At the r2SCAN level, ClORb₃ (Cmcm, no. 63) shows an atomic volume of 30 Å³/atom. At the r2SCAN level, MgRh6P4 (P-6m2) shows a net magnetic moment μ of 0.0 μB/atom. At the r2SCAN+rVV10 level, As₄BrO₆Rb (F4̄3m, no. 216) shows a heat of formation of -1.3 eV per atom. According to r2SCAN, PtSSb (P2₁3, no. 198) has a solar absorptivity of a planar surface of 53 % and a luminous transmittance in daylight (200 nm film) of 0.0 %. At the r2SCAN+D4, averaged at 300 K level, AsHg₂I (Pmma, no. 51) shows a mean hole effective mass m_h* of 0.59 m_e. According to r2SCAN, BiLiTe₂ (P4mm, no. 99) has an atomic volume of 31 Å³/atom. According to r2SCAN+rVV10, NbS₄Ta (P6̄m2, no. 187) has a ρ of 5.71 g/cm³ and a N(E_F) of 0.65 per eV per atom. According to r2SCAN, Ni₂Th (P6/mmm, no. 191) has a heat of formation of -0.4 eV per atom. According to self-consistent phonons (a learned potential corrected by PBEsol, on DFT's structure as the potential relaxed it when warm), LaZn2Al2 (I4/mmm) (temperature: 300) has a lowest static phonon frequency in the superlattice at room temperature (SCPH, PBEsol-corrected potential) of 50 cm⁻¹, a static-limit frequency of the softest cell-doubling zone-boundary mode at room temperature from SCPH with a PBEsol-corrected interatomic potential of 82 cm⁻¹, a static frequency of the lowest zone-center optical phonon at room temperature (SCPH, PBEsol-corrected potential) of 93 cm⁻¹, a σ^A (300 K, SCPH, PBEsol-corrected MLIP) of 0.20, an average atomic volume at room temperature calculated within SCPH on a PBEsol-corrected potential of 19.53 Å³/atom and a vibrational free energy at room temperature (SCPH, PBEsol-corrected ML potential) of -18.7 meV/atom. Experimentally, it has a volume of 20.29 Å³/atom (diffraction). According to r2SCAN+rVV10, KNa4Cl5 (I4/m) has a ρ of 2.18 g/cm³, a formation energy ΔE_cp relative to the most competing phases of 24 meV/atom and an E_coh of 3.35 eV per atom. At the HSE06 level, H₇PSi₇ (P1, no. 1) shows a calculated band gap of 2.7 eV. At the r2SCAN level, ZrNbFe3Co (R3m) shows a maximum magnetic moment on an individual atom of 2.59 Bohr magnetons, a magnetization of 1.03 T, a Fermi-level spin polarization magnitude of 10 % and a magnetic energy difference ΔE = E_other − E_FM (lowest-energy other order) of 7 meV per magnetic atom. According to r2SCAN, Li2CaSn (Fm-3m) has a ρ of 3.46 g/cm³, a formation energy ΔE_cp relative to the most competing phases of -43 meV/atom, an E_coh of 2.70 eV per atom and a N(E_F) of 0.02 per eV per atom. At the r2SCAN, of the electrons alone, at long wavelengths level, Mg₂N₃Ta (Immm, no. 71) shows a refractive index n of 2.908 and a refractive index anisotropy (Δn) of 0.626. According to r2SCAN+rVV10, BaBiCs (P6₃/mmc, no. 194) has a net magnetic moment μ of 0.0 μB/atom. At the r2SCAN+rVV10 level, AgBrTe₄Zn₄ (Cm, no. 8) shows a ρ of 5.61 g/cm³, a formation energy ΔE_cp relative to the most competing phases of 41 meV/atom and an E_coh of 2.64 eV per atom.